DFT results

Calculations on InAl5As4P2 (P3m1) (at 2 GPa) with HSE06 yield a cell length a of 3.974 Å, a c of 19.60 Å, a calculated density of 3.787 g/cc, an average nearest-neighbour interatomic distance of 2.413 Å, a smallest first-neighbour distance of arsenic of 2.433 Å and a distance from As to its farthest first-shell neighbor of 2.611 Å.

With r2SCAN, we obtain for Cr2Ta5V (I4/mmm, No. 139) (+4.5% biaxial strain in the (110) plane) a cell length a of 4.440 Å, a c of 13.50 Å, a calculated density of 13.28 g/cc, an average nearest-neighbour interatomic distance of 2.747 Å, a smallest first-neighbour distance of tantalum of 2.708 Å and a distance from Ta to its farthest first-shell neighbor of 3.622 Å.

With r2SCAN, we obtain for Nb10Pb7 (P-31m, No. 162) (-2.4% biaxial strain in the (0001) plane) a cell length a of 8.077 Å, a c of 6.292 Å, a calculated density of 11.12 g/cc, an average nearest-neighbour interatomic distance of 2.835 Å, a smallest first-neighbour distance of lead of 2.868 Å and a distance from Pb to its farthest first-shell neighbor of 3.893 Å.

With r2SCAN, we obtain for CuRh8 (I4/mmm, No. 139) (at 8 GPa) a cell length a of 7.961 Å, a c of 3.759 Å, a calculated density of 12.36 g/cc, an average nearest-neighbour interatomic distance of 2.647 Å, a smallest first-neighbour distance of rhodium of 2.645 Å and a distance from Rh to its farthest first-shell neighbor of 2.665 Å.

Calculations on MgZn4Se4Te (Imm2) with r2SCAN yield a cell length a of 4.112 Å, a cell length b of 4.113 Å, a c of 29.01 Å, a calculated density of 4.936 g/cc, an average nearest-neighbour interatomic distance of 2.496 Å and a smallest first-neighbour distance of zinc of 2.471 Å.

With r2SCAN, we obtain for Pb2Si13Sn (P-42m, No. 111) (-1.2% biaxial strain in the (001) plane) a cell length a of 5.597 Å, a c of 11.53 Å, a calculated density of 4.131 g/cc, an average nearest-neighbour interatomic distance of 2.410 Å, a smallest first-neighbour distance of lead of 2.578 Å and a distance from Pb to its farthest first-shell neighbor of 2.590 Å.

Calculations on Ag4Mg5Al (P4/mmm) with PBEsol (remark: doubtful: the k-mesh, or the interpolation on it, may be too coarse) yield a cell length a of 3.124 Å and a c of 18.47 Å.

With r2SCAN, we obtain for LuP5Y4 (I4/m, No. 87) (+3% biaxial strain in the (001) plane) a cell length a of 9.204 Å, a c of 5.604 Å, a calculated density of 4.795 g/cc, an average nearest-neighbour interatomic distance of 2.802 Å, a smallest first-neighbour distance of phosphorus of 2.802 Å and a distance from P to its farthest first-shell neighbor of 2.938 Å.

With r2SCAN, we obtain for BeMn3Te4 (P-4m2, No. 115) (+0.75% uniaxial strain along [110]) a cell length a of 4.322 Å, a c of 12.54 Å, a calculated density of 4.848 g/cc, an average nearest-neighbour interatomic distance of 2.646 Å, a smallest first-neighbour distance of manganese of 2.712 Å and a distance from Mn to its farthest first-shell neighbor of 2.731 Å.

Calculations on AgCu4Ir3 (Cm, No. 8) (+1% biaxial strain in the (001) plane) with r2SCAN yield a cell length a of 18.43 Å, a cell length b of 2.714 Å, a c of 4.485 Å, a calculated density of 14.36 g/cc, an average nearest-neighbour interatomic distance of 2.603 Å and a smallest first-neighbour distance of copper of 2.596 Å.

Calculations on CoPt7 (I4/mmm, No. 139) with PBEsol (remark: not the ground state) yield a cell length a of 5.490 Å, a c of 7.755 Å, a calculated density of 20.24 g/cc, an average nearest-neighbour interatomic distance of 2.743 Å, a smallest first-neighbour distance of platinum of 2.743 Å and a distance from Pt to its farthest first-shell neighbor of 2.745 Å.

Calculations on Al4As3InP2 (I-4m2, No. 119) with r2SCAN yield a cell length a of 4.012 Å, a c of 28.45 Å, a calculated density of 3.695 g/cc and an average nearest-neighbour interatomic distance of 2.437 Å.

With PBEsol, we obtain for Br3Np (P6_3/m, No. 176) (+0.8% biaxial strain in the (0001) plane) a cell length a of 7.850 Å, a c of 4.313 Å, a calculated density of 6.879 g/cc, an average nearest-neighbour interatomic distance of 2.997 Å, a smallest first-neighbour distance of bromine of 2.997 Å and a distance from Br to its farthest first-shell neighbor of 3.605 Å. In experiments on unstrained Br3Np (P63/m), a = 7.917, c = 4.382 Å (diffraction). In experiments on unstrained Br3Np (α, hexagonal, P63/m), the density is 6.62 g/cm³.

Calculations on In2Ni3Se2 (R-3m, No. 166) (+2% biaxial strain in the (0001) plane) with r2SCAN yield a cell length a of 5.531 Å, a c of 13.95 Å, a calculated density of 7.601 g/cc, an average nearest-neighbour interatomic distance of 2.416 Å, a smallest first-neighbour distance of nickel of 2.265 Å and a distance from Ni to its farthest first-shell neighbor of 2.265 Å. Experimentally, unstrained In2Ni3Se2 (R-3m) has a = 5.43, c = 14.24 Å (295 K, powder XRD).

Calculations on Cu2Pt5Zr (I4/mmm, No. 139) with r2SCAN yield a cell length a of 4.038 Å, a c of 14.59 Å, a calculated density of 16.66 g/cc and an average nearest-neighbour interatomic distance of 2.668 Å.

With PBEsol, we obtain for CrPt5 (P4/mmm, No. 123) (+1% biaxial strain in the (001) plane) a cell length a of 2.734 Å, a c of 11.64 Å, a calculated density of 19.61 g/cc, an average nearest-neighbour interatomic distance of 2.669 Å, a smallest first-neighbour distance of platinum of 2.605 Å and a distance from Pt to its farthest first-shell neighbor of 2.832 Å.

With r2SCAN, we obtain for NTi6Y2 (P-3m1, No. 164) (at 4.5 GPa) a cell length a of 6.279 Å, a c of 4.743 Å, a calculated density of 4.912 g/cc, an average nearest-neighbour interatomic distance of 2.274 Å, a smallest first-neighbour distance of yttrium of 3.046 Å and a distance from Y to its farthest first-shell neighbor of 3.143 Å.

Calculations on D022 Al3Nb with r2SCAN yield a cell length a of 3.834 Å, a c of 8.577 Å, a calculated density of 4.579 g/cc, an average nearest-neighbour interatomic distance of 2.711 Å, a smallest first-neighbour distance of aluminum of 2.711 Å and a distance from Al to its farthest first-shell neighbor of 2.876 Å. When it is measured, a = 3.844, c = 8.605 Å (D022). When Al3Nb (DO22, I4/mmm) is measured, the density is 4.5 g/cm³ (approximate).

With r2SCAN, we obtain for AuS3Ta (Cmcm, No. 63) (at 8 GPa) a cell length a of 3.304 Å, a cell length b of 13.89 Å, a c of 7.561 Å, a calculated density of 9.075 g/cc, an average nearest-neighbour interatomic distance of 2.421 Å and a smallest first-neighbour distance of sulfur of 2.320 Å.

Calculations on C12H8O2S (C2/c, No. 15) (at 1.5 GPa) with HSE06+D3 yield a cell length a of 9.704 Å, a cell length b of 13.51 Å, a c of 6.670 Å, a calculated density of 1.643 g/cc, an average nearest-neighbour interatomic distance of 1.179 Å and a smallest first-neighbour distance of oxygen of 1.434 Å. As measured, C12H8O2S (C2/c) has a = 10.043, b = 13.844, c = 7.024 Å (single crystal, 173 K, single-crystal X-ray diffraction, on the paper's own axes).

With r2SCAN, we obtain for Y6N5F (C2/m) a cell length a of 6.007 Å, a cell length b of 10.40 Å, a c of 5.997 Å, a calculated density of 5.860 g/cc, an average nearest-neighbour interatomic distance of 2.370 Å and a lattice angle β of the conventional cell of 109.6 deg.

With r2SCAN, we obtain for Ta5Mn4Ni (P4/mmm) (at 16 GPa) a cell length a of 2.996 Å, a c of 14.92 Å, a calculated density of 14.67 g/cc, an average nearest-neighbour interatomic distance of 2.586 Å, a smallest first-neighbour distance of tantalum of 2.575 Å and a distance from Ta to its farthest first-shell neighbor of 2.600 Å.

With r2SCAN, we obtain for Ca2MgO3 (Immm, No. 71) a cell length a of 3.237 Å, a cell length b of 4.675 Å, a c of 9.793 Å, a calculated density of 3.417 g/cc and an average nearest-neighbour interatomic distance of 2.243 Å.

Calculations on Co7Ni2Cu (P3m1) with r2SCAN yield a cell length a of 2.473 Å, a c of 20.29 Å, a calculated density of 9.174 g/cc, an average nearest-neighbour interatomic distance of 2.446 Å, a smallest first-neighbour distance of nickel of 2.469 Å and a distance from Ni to its farthest first-shell neighbor of 2.488 Å.